{"formula": "Mg2SiO4", "sg": "P-3m1", "measured": "Mg2SiO4 (Fd-3m): highest zone-centre phonon 834 cm⁻¹ (Raman)", "xc": "PBEsol", "remark": "without LO-TO splitting", "highest optical phonon frequency at Γ [1/cm]": 957}